First-principles data

BaV3O8 (C2/m, No. 12) | MS0 (remark: doubtful: it includes the strain energy of another functional's geometry) | formation energy from the elements: -2.8 eV/atom
CaGeTe2 (Imma, No. 74) | PBEsol | formation energy from the elements: -0.8 eV/atom
BaAgSb (P-6m2) | PET-MAD-S 1.6 (machine-learned potential) | formation energy from the elements: -0.9 eV/atom
Sc8Ge2N2Se3S (C2/m, No. 12) | r2SCAN | formation energy from the elements: -1.6 eV/atom
KNaCu2TeSe (P-3m1, No. 164) | LDA (remark: doubtful: it includes the strain energy of another functional's geometry) | formation energy from the elements: -0.6 eV/atom
Ag2ZnSnS4 (Ama2, No. 40) | r2SCAN (remark: doubtful: it includes the strain energy of another functional's geometry) | formation energy from the elements: -0.5 eV/atom
TeBiCl (P3m1) | PBEsol+D3 (remark: doubtful: it relaxed to a cell whose proportions differ from the given one's by over 8%) | formation energy from the elements: -0.7 eV/atom; vs measured: TeBiCl (P63mc): formation enthalpy -165 kJ/mol (give or take 0.023, at 298 K, from vapour pressures)
ScInS2 (R3m, No. 160) | SevenNet-l3i5 (machine-learned potential) | formation energy from the elements: -1.3 eV/atom
In2GaPAs2 (Imm2) | PBEsol | formation energy from the elements: -0.2 eV/atom
InGaAlP3 (I4mm, No. 107) | PBEsol | formation energy from the elements: -0.1 eV/atom
CdSiO3 (Pmma, No. 51) | RPA@r²SCAN | formation energy from the elements: -2.2 eV/atom; vs measured: CdSiO3 (phase not stated): formation enthalpy -271.06 kcal/mol (298 K)
Y5NbZn6 (Immm, No. 71) | HSE06 (remark: doubtful: it includes the strain energy of another functional's geometry) | formation energy from the elements: -0.3 eV/atom
RuIrNi3Al5 (P-1, No. 2), P-1 chemical order, 67% hetero-pairs | HSE06 (remark: doubtful: it includes the strain energy of another functional's geometry) | formation energy from the elements: -0.6 eV/atom
HgCl2 (P-3m1, No. 164) | rVV10 (remark: doubtful: it includes the strain energy of another functional's geometry) | formation energy from the elements: -0.7 eV/atom; vs measured: HgCl2 (Pnma): formation enthalpy -230.1 kJ/mol (298.15 K)
Au4Ga (I-42m, No. 121) | r2SCAN | formation energy from the elements: 0.0 eV/atom
Sr3Sc2O6 (I4/mmm, No. 139) | HSE06 | formation energy from the elements: -3.2 eV/atom
Zr3GaC (Cmcm, No. 63) | TM (remark: doubtful: it includes the strain energy of another functional's geometry) | formation energy from the elements: -0.8 eV/atom
Ti4CrMoCo2 (P4/mmm) | AM05 (remark: doubtful: it includes the strain energy of another functional's geometry) | formation energy from the elements: -0.2 eV/atom
CsRb2TcO4 (I-4, No. 82) | LDA (remark: doubtful: it relaxed to a cell whose proportions differ from the given one's by over 8%) | formation energy from the elements: -1.8 eV/atom
TaW2 (Fd-3m, No. 227) | rMS-RPBEl | formation energy from the elements: 0.1 eV/atom
InGa6As4Sb3 (Cm, No. 8) | PET-OMat-S (machine-learned potential) | formation energy from the elements: -0.2 eV/atom
Nb3MoC4 (I4/mmm, No. 139) | PBEsol | formation energy from the elements: -0.5 eV/atom
NbHfSTe3 (P3m1) | LDA (remark: doubtful: it includes the strain energy of another functional's geometry) | formation energy from the elements: -0.7 eV/atom
TaSbO5 (Pmc21) | WC (remark: doubtful: it includes the strain energy of another functional's geometry) | formation energy from the elements: -2.1 eV/atom